DFT (PBEsol) run on W2RhAl (I4/mmm), using the W2RhCo cell parameters finished: electronic density of states near the Fermi level (within about 0.2 eV) = 0.683 states/eV per atom, ⟨v_F⟩ = 4.252 10⁵ m/s, direction-averaged ω_p = 5.289 eV, Drude ħω_p (ab-plane component) = 5.842 eV, unscreened plasma frequency along c = 3.959 eV, orientation-averaged ρλ product = 8.995 10⁻¹⁶ Ω m²
OFR2 run on IrRh2Pt (I4/mmm) finished: electronic density of states near the Fermi level (within about 0.2 eV) = 1.194 states/eV per atom, ⟨v_F⟩ = 4.454 10⁵ m/s
DFT (r2SCAN) run on AuSnSb2 (Cmmm) finished: electronic density of states near the Fermi level (within about 0.2 eV) = 0.434 states/eV per atom, ⟨v_F⟩ = 9.654 10⁵ m/s
optB86b-vdW run on rhombohedral LaFeO3 (R-3c), ε = -3% along [0001], all other strain components zero finished: electronic density of states near the Fermi level (within about 0.2 eV) = 0.635 states/eV per atom, spin polarization near the Fermi level = -62.29 %, highest spin moment of any atom = 2.805 μB; vs measured: unstrained LaFeO3 (orthorhombic perovskite, Pnma): ordered moment = 4.6 μB (for Fe)